GGA-PBEsol run on Janus PtSSe (P3m1, #156), atomically thin sheet, 2-layer (remark: doubtful) finished: ionization potential = 5.71 eV
GGA-PBEsol run on CsOs2O6 (I41/amd), Ba substituting for Cs, 1 in 4 finished: lattice constant a = 7.164 Å, lattice constant c = 10.13 Å, mean distance from the doped site to its 6 nearest neighbours = 2.945 Å, change in volume per atom = -1.273 %
GGA-PBE run on RuIr6 (C2/m), (100) surface, 8.5 Å film (remark: doubtful: it includes the strain energy of another functional's geometry) finished: surface energy = 3.23 J/m2
GGA-PBEsol run on FeB-type titanium monoboride, (001) face, 4.5 Å thick film finished: mean distance to the nearest neighbour = 1.959 Å, distance between the film's outermost nuclei = 3.308 Å, shortest distance between two atoms = 1.748 Å
PBEsol+D3(BJ) run on zinc-blende BP (F-43m) finished: volume = 11.3 Å³/atom [expt.: volume 11.68 Å³/atom (diffraction)]
GGA-PBE run on Si8 Ta1 Ti7 (Pmmm, #47), Ti-site Mg (MgTi) (site 5 of 5), site fraction 1/14 (remark: doubtful: it includes the strain energy of another functional's geometry) finished: substitution energy = 1.73 eV
GGA-PBE run on CaPd2As2, (100) film, about 9 Å thick (on the ordered crystal's own axes) finished: work function = 4.12 eV
GGA-PBEsol run on In1 N3 Y2 (I4/mmm, #139), neutral N vacancy (VN) (next to 1 In and 5 Y), 30 atoms per supercell finished: mean outward shift of the defect site's first shell of neighbours = 0.070 Å, largest shift of a host atom = 0.141 Å
rSCAN run on NaLiNb2O6 (R3) (remark: doubtful: it includes the strain energy of another functional's geometry) finished: formation energy = -2.82 eV/atom
PBEsol+D3 run on gallium nitride, (10-10) face, 5.5 Å thick film finished: calculated smallest direct gap = 1.771 eV [expt.: bulk GaN (2H, P63mc): band gap 3.4 eV]
r²SCAN run on Hf1 O4 V1 (P21, #4), neutral O vacancy (Vac_{O}) (site 1 of 4), 24 atoms per supercell finished: net spin moment of the cell = 6 μB, largest spin moment on one atom = 1.442 μB
r²SCAN run on S1 Se1 Sn1 (P21/m, #11), atomically thin sheet, 2-layer finished: calculated smallest direct gap = 1.358 eV
GGA-PBE run on Al2 Cu1 (P-3m1, #164), Cu-site Au (AuCu), +2% biaxial strain in the (0001) plane (cubic {111}), 1 in 9 substituted finished: density of states within about 0.4 eV of the Fermi level = 0.292 states/eV per atom
PET-OMat-S (machine-learned potential) run on Ni3PdGe2Si2 (Pm) finished: volume = 13.6 Å³/atom
TASK run on ordered WS0.5Se1.5 (P3m1, #156), W-site Fe (FeW) (next to 6 Se), x_Fe = 25% (remark: doubtful: the moment doesn't fit the electron count, so bands are partly filled on this k-mesh) finished: net spin moment of the cell = 2.222 μB, largest spin moment on one atom = 2.635 μB
GGA-PBE run on Al3 Mg1 (Cmmm, #65), Mg-site Sn (SnMg), site fraction 1/8 (remark: doubtful: it includes the strain energy of another functional's geometry) finished: substitution energy = 0.56 eV